Computed values

Q: What does hybrid DFT (HSE06) give for MgGeN2 in Pmc21?
A: The calculated band gap is 3.45 eV.
Measurements on MgGeN2 (Pna21) find a band gap of 4.28 eV (film, optical transmittance).

Task: estimate the DFT (r2SCAN) result for hexagonal TlEr2In3O9 in P6_3cm, hexagonal.
Answer: energy of formation -2.33 eV per atom

Q: What does hybrid DFT (HSE06) give for orthorhombic NaCdAs in Pnma, orthorhombic?
A: The calculated band gap is 0.19 eV.

Q: What does G₀W₀@r2SCAN give for trigonal LiLuZnN2 in P3m1, trigonal?
A: The calculated excess of the least direct gap over the band gap by G0W0, before the exciton is 0.00 eV.

Q: What does DFT (r2SCAN) give for SnBi in P-3m1?
A: The volume is 37.2 Å³ per atom.

Q: What does DFT (r2SCAN) give for LuH3 in Fm-3m?
A: The energy of formation is -0.57 eV per atom.

Task: estimate the DFT (PBEsol) result for tetragonal LiPt2Al in I4/mmm, tetragonal.
Answer: resistivity at 300 K 2.7 μΩ cm

Q: What does r2SCAN+rVV10 give for trigonal Ba2AcAu3Si3 in P3m1, trigonal?
A: The highest plasma frequency of any direction is 4.70 eV and the difference between the highest and the lowest plasma frequency is 4.19 eV.

Q: What does DFT (r2SCAN) give for Ho5Ru2Cu3 in R-3m (remark: 4f moments left out)?
A: The net moment is 0.00 μB per atom.

Task: estimate the hybrid DFT (HSE06) result for monoclinic KLaGeS4 in P2_1, monoclinic.
Answer: calculated band gap 3.44 eV
In experiments on KLaGeS4 (P21), the band gap is 3.4 eV (monoclinic).

Task: estimate the r2SCAN, of the electrons alone result for triclinic Zr(SCN)2Cl2 in P-1, triclinic.
Answer: birefringence 0.655 and refractive index 1.993

Task: estimate the PBEsol, quasi-harmonic to first order result for monoclinic neodymium niobate.
Answer: mean linear thermal expansion at 300 K by PBEsol 11.2 10⁻⁶/K, mean linear thermal expansion from 300 to 1000 K by PBEsol 12.3 10⁻⁶/K, mean Grüneisen parameter at 300 K by PBEsol 1.77 and thermal pressure coefficient at 300 K by PBEsol 4.31 MPa/K
When it is measured, the linear thermal expansion coefficient is 10.3 10⁻⁶/K (fergusonite, dilatometry).

Task: estimate the DFT (r2SCAN) result for tetragonal LiMoIr6 in P4/mmm, tetragonal.
Answer: volume 14.0 Å³ per atom

Q: What does DFT (r2SCAN) give for hexagonal HoScB4 in P6/mmm, hexagonal?
A: The resistivity at 300 K is 11.9 μΩ cm.

Q: What does DFT (r2SCAN) give for orthorhombic RbK2Ba3P3 in Amm2, orthorhombic?
A: The electronic permittivity is 7.06.

Q: What does DD-RSH-CAM with spin-orbit coupling give for monoclinic rubidium dichloroiodide (RbICl2) in P2_1/c, monoclinic?
A: The calculated band gap is 4.82 eV.

Q: What does r2SCAN+U give for triclinic NaLi2CoF6 in P1, triclinic?
A: The energy of formation is -2.73 eV per atom.

Task: estimate the an optimally tuned hybrid (PBE-based, with a spin-orbit correction) result for monoclinic BaBr2F in C2/m, monoclinic.
Answer: calculated excess of the least direct gap over the band gap, by the optimally tuned hybrid 0.13 eV

Q: What does optB86b-vdW give for tetragonal AcBiTe in I4/mmm, tetragonal?
A: The density is 8.96 g/cm³, the energy above competing phases is 13 meV/atom and the states at Fermi level is 0.17 per eV per atom.

Task: estimate the r2SCAN+rVV10 result for half-Heusler TiRhSb in F-43m (remark: without LO-TO splitting).
Answer: top optical phonon 235 cm⁻¹

Task: estimate the PBEsol, for the best-conducting or the mean polarisation result for rhombohedral Ta2SiTe2 in R3m, rhombohedral (wavelength: 633, thickness: 10) (remark: above a zero of ε1 at 0.56 eV that is too damped to count).
Answer: energy of the lowest plasmon for the best-conducting or the mean polarisation 18.95 eV

Q: What does DFT (r2SCAN) give for orthorhombic CsLiO2 in Cmcm, orthorhombic?
A: The density is 3.34 g/cm³, the energy above competing phases is 125 meV/atom and the cohesive energy is 3.24 eV/atom.

Task: estimate the DFT (r2SCAN) result for orthorhombic LiBe3AlS5 in C222_1, orthorhombic.
Answer: net moment 0.00 μB per atom

Q: What does DD-r2SCANH with spin-orbit coupling give for monoclinic In3AsSe3 in Cm, monoclinic?
A: The excess of the least direct gap over the band gap by DD-r2SCANH is 0.04 eV.